formula & space group & theory & remark & maximum zone-center phonon frequency (no LO-TO splitting) [cm⁻¹] & expt. \\
\hline
magnesium carbonate (MgCO$_3$) & R32, #155 & r²SCAN & without LO-TO splitting & 1428 & MgCO3 (R-3c): highest zone-centre phonon = 1446 cm⁻¹ (single crystal, Raman) \\
Pb2Si2PoO8 & R-3m & r2SCAN+rVV10 & without LO-TO splitting & 1041 & - \\
RuAsP & P2/m, #10 & r2SCAN+rVV10 & without LO-TO splitting & 449 & - \\
Rb$_2$HfI$_4$Br$_2$ & I4/mmm, #139 & r²SCAN & without LO-TO splitting & 206 & - \\
avogadrite (potassium borofluoride) & - & r2SCAN+rVV10 & without LO-TO splitting & 1165 & - \\
KTlO & C2/m, #12 & r2SCAN+rVV10 & without LO-TO splitting & 376 & - \\
lanthanum orthoborate (LaBO$_3$) & Pnma, #62 & r²SCAN & without LO-TO splitting & 1377 & - \\
LiV2ReO9 & P4/n & r²SCAN & without LO-TO splitting & 1072 & - \\
LiCaSb & F$\bar{4}$3m, #216 & r2SCAN+rVV10 & without LO-TO splitting & 248 & - \\
Ba2LaN2Cl & P-3m1 & r2SCAN+rVV10 & without LO-TO splitting & 455 & - \\
CsH$_2$F$_3$ & C2, #5 & r²SCAN & without LO-TO splitting & 2588 & - \\
SnICl & Pnma, #62 & r2SCAN+rVV10 & without LO-TO splitting & 193 & - \\